Calculated properties

compound	symmetry	system	experiment	functional	remark	highest Γ-point phonon frequency [1/cm]
Zr3TaSi4	Pm	-	-	MACE-MPA-0 (machine-learned potential)	without LO-TO splitting	379
C54 TiGe2	Fddd	+1% biaxial strain in the (001) plane, other dimensions held	-	DFT-PBEsol	without LO-TO splitting	311
Li2Mg2TlGaO6	C2	+1.5% biaxial strain in the (001) plane	-	DFT-PBEsol	without LO-TO splitting	558
orthorhombic Hf₂N₂Se	Immm, orthorhombic	-	-	DFT (r2SCAN)	without LO-TO splitting	684
rhombohedral ordered Cd₀.₂₅Hg₀.₇₅Se	R3m, rhombohedral	at p = 0.5 GPa	-	DFT-PBEsol	without LO-TO splitting	186
hexagonal Cu₅Si	P6̄2m, hexagonal	uniaxial ε_[112̄0] = -3%, ε⊥ = 0	-	PET-MAD-S 1.6 (machine-learned potential)	without LO-TO splitting	302
trigonal Sb₂AlAs₃	P3̄m1, trigonal	-	-	PET-MAD-S 1.6 (machine-learned potential)	without LO-TO splitting	238
monoclinic ZnCdSn₂P₂As₂	C2, monoclinic	+1% axial strain in the [001] direction	-	DFT-PBEsol	without LO-TO splitting	321
ZnCd4SSe4	Imm2	-	-	Stillinger-Weber (force field)	without LO-TO splitting	411
hexagonal CsCaCO₃F	P6̄m2, hexagonal	lattice parameters set to CsPbCO₃F values	-	DFT (r2SCAN)	without LO-TO splitting	1436
monoclinic BiSbGeO₅	Cm, monoclinic	+0.8% axial strain in the [001] direction	-	DFT (r2SCAN)	without LO-TO splitting	896
cubic Ni₄SnSiO₈	F4̄3m, cubic	at p = 2 GPa	-	DFT-PBEsol	without LO-TO splitting	737
CdF2	P3m1	-	CdF2 (Fm-3m): highest zone-centre phonon = 315 cm⁻¹ (300 K, Raman scattering)	r2SCAN+D3(BJ)	without LO-TO splitting	333
ZrTaW8	P-1	-	-	EAM (force field)	without LO-TO splitting	259
triclinic ZnCdSn₂P₃As	P1, triclinic	-	-	DFT (r2SCAN)	without LO-TO splitting	342
trigonal BaPbSO₆	P312, trigonal	-	-	vdW-DF2	without LO-TO splitting	623
La3BiO3	C2/m	-	-	SevenNet-l3i5+D3(BJ) (machine-learned potential)	without LO-TO splitting	432
orthorhombic Ga₂Al₂PSb₃	Pmm2, orthorhombic	-	-	PET-MAD-S 1.6 (machine-learned potential)	without LO-TO splitting	398
trigonal AsSeCl	P3m1, trigonal	ε_biax = +3% in the (0001) plane, all other strains zero	-	rVV10	without LO-TO splitting	242
trigonal Hf₂MoSiC₄	P3m1, trigonal	+2.25% axial strain in the [11̄00] direction	-	DFT-PBEsol	doubtful: the cells may differ in a second way, such as a distortion that only some of them made, so their differences needn't come from the stated change; without LO-TO splitting	770
tetragonal MnAl	P4/mmm, tetragonal	-	-	DFT (r2SCAN)	doubtful; without LO-TO splitting	311
trigonal Sr₂CaO₃	P3̄m1, trigonal	under biaxial strain of +1% in the (0001) plane	-	rigid-ion Morse (force field)	without LO-TO splitting	498
trigonal Ga₆N₅P	P31m, trigonal	-	-	PET-MAD-S 1.6+D3(BJ) (machine-learned potential)	without LO-TO splitting	664
orthorhombic Hg₃ZnS₂Te₂	Pmm2, orthorhombic	under biaxial strain of -1.2% in the (001) plane	-	DFT (r2SCAN)	without LO-TO splitting	258